compound  symmetry  system  method  result  experiment
CrAs₂ (chromium diarsenide)  P6₃/mmc, hexagonal  -  r²SCAN  bulk modulus K 107 GPa  -
SrGe₂Te₃  Immm, orthorhombic  -  LDA  ΔEf -0.56 eV/atom  -
Li2RaPbSe4  I-42m  -  PET-MAD-S 1.6 (machine-learned potential)  elastic stiffness coefficient c44 14.40 GPa; Voigt-Reuss-Hill Poisson ratio ν_VRH 0.288; polycrystalline longitudinal elastic wave velocity vl 2.942 km/s; shear sound speed (polycrystalline) 1.606 km/s; elastic Debye temperature θD 172.4 K  -
cubic silver phosphate  -  (001)-plane biaxial strain: +2.25%, cell clamped out of plane  HSE  onset of the high-absorption region (α ≥ 10/μm) 5.060 eV; R(589 nm) 8.435 %; optical constant n at 589 nm 1.819; extinction coefficient k at 589 nm 0.009; optical constant n at 193 nm 2.116; extinction coefficient k at 193 nm 0.485  unstrained Ag3PO4 (P-43n): refractive index = 1.975 (powder, at 589 nm, grain immersion in index oils)